First-principles data

Within RS-DDH, Cs2Cd2SSe2 [C2/m] is found to have a calculated smallest valence-to-conduction band gap at the same k-point of 2.875 eV.

In the lab, CaZrO3 (Pnma) shows a Young's modulus of 180 GPa (ceramic). Within hybrid DFT (HSE06), rhombohedral CaZrO3 [No. 148] is found to have a calculated smallest valence-to-conduction band gap at the same k-point of 6.603 eV, a VRH shear modulus G of 64.02 GPa, a polycrystalline Young's modulus (Hill) of 166.2 GPa, a single-crystal elastic constant C11 of 268.7 GPa, a single-crystal elastic constant C12 of 129.7 GPa and a single-crystal elastic constant C13 of 75.14 GPa.

Within hybrid DFT (HSE06), orthorhombic Ag2O3 [No. 43] is found to have a calculated smallest valence-to-conduction band gap at the same k-point of 1.909 eV.

tetragonal Cs2TiBr5I [No. 107] ((110) plane strained biaxially by -1%) was studied in hybrid DFT (HSE06), where its calculated smallest valence-to-conduction band gap at the same k-point equals 2.344 eV.

LiBa4CuC2O10 [I-42m] was studied in hybrid DFT (HSE06), where its calculated smallest valence-to-conduction band gap at the same k-point equals 3.459 eV.

Within HSE06+D3(BJ), GeAsSe [Pnna] (+3% biaxial strain in the (001) plane, other dimensions held) is found to have a calculated smallest valence-to-conduction band gap at the same k-point of 2.221 eV.

As measured, BN (hexagonal (h-BN), P63/mmc) has a smallest direct gap of 6.45 eV (film, doped, 300 K, photocurrent excitation spectroscopy). Within DD-r2SCANH, w-BN [P63mc] (-4.5% uniaxial strain along [11-20], other dimensions held) is found to have a calculated smallest valence-to-conduction band gap at the same k-point of 10.45 eV.

Within r2SCANh, TeSe2 [R-3m] (+1% uniaxial strain along [1-100]) (remark: doubtful) is found to have a calculated smallest valence-to-conduction band gap at the same k-point of 0.509 eV.

Within DD-r2SCANH, β-Al2TiO5 ((100) plane strained biaxially by -0.75%) is found to have a calculated smallest valence-to-conduction band gap at the same k-point of 6.164 eV.

CaMg2P2 [P-3m1] was studied in hybrid DFT (HSE06), where its calculated smallest valence-to-conduction band gap at the same k-point equals 3.216 eV.

Within hybrid DFT (HSE06), tetragonal In4PAs3 [No. 121] is found to have a calculated smallest valence-to-conduction band gap at the same k-point of 0.605 eV.

trigonal CaInP [No. 156] was studied in PBEsol+D3, where its calculated smallest valence-to-conduction band gap at the same k-point equals 0.993 eV.

Within hybrid DFT (HSE06), tetragonal ScAgCr2O8 [No. 119] (under 5 GPa) is found to have a calculated smallest valence-to-conduction band gap at the same k-point of 1.806 eV.

Within HISS, monoclinic InBiSb2Se2Te4 [No. 6] is found to have a calculated smallest valence-to-conduction band gap at the same k-point of 0.966 eV.

β-Y2Si2O7 [No. 12] ((001) biaxial strain, ε∥ = +2%, ε⊥ = 0) was studied in DFT (r2SCAN), where its calculated smallest valence-to-conduction band gap at the same k-point equals 5.227 eV.

tetragonal MgAg2SiSe4 [No. 82] (lattice parameters set to MgAg2SiS4 values) was studied in hybrid DFT (HSE06), where its calculated smallest valence-to-conduction band gap at the same k-point equals 2.694 eV.

Measurements on HfSe2 (P-3m1) find a smallest direct gap of 2.02 eV (1T, reflectivity). 1T-HfSe2 [P-3m1] was studied in TASK, where its calculated smallest valence-to-conduction band gap at the same k-point equals 2.354 eV.

Within revPBE0, tetragonal SnSi5 [No. 119] (under uniaxial strain of +3% in the [001] direction) is found to have a calculated smallest valence-to-conduction band gap at the same k-point of 1.743 eV.

cubic AlNbO4 [No. 216] was studied in B3PW91, where its calculated smallest valence-to-conduction band gap at the same k-point equals 7.251 eV.

monoclinic Li2SnGeSe3S [No. 8] ((100) plane strained biaxially by -0.8%) was studied in hybrid DFT (HSE06), where its calculated smallest valence-to-conduction band gap at the same k-point equals 2.393 eV.

Within DFT (PBEsol), trigonal CdZn2Se3 [No. 157] is found to have a calculated smallest valence-to-conduction band gap at the same k-point of 0.877 eV.

trigonal CaZn5Te6 [No. 156] was studied in r2SCANh, where its calculated smallest valence-to-conduction band gap at the same k-point equals 2.169 eV.

triclinic Ge3Se4O2 [No. 1] was studied in DD-r2SCANH, where its calculated smallest valence-to-conduction band gap at the same k-point equals 2.781 eV.

Within DFT (PBEsol), tetragonal SiSe2 [No. 122] is found to have a calculated smallest valence-to-conduction band gap at the same k-point of 2.333 eV.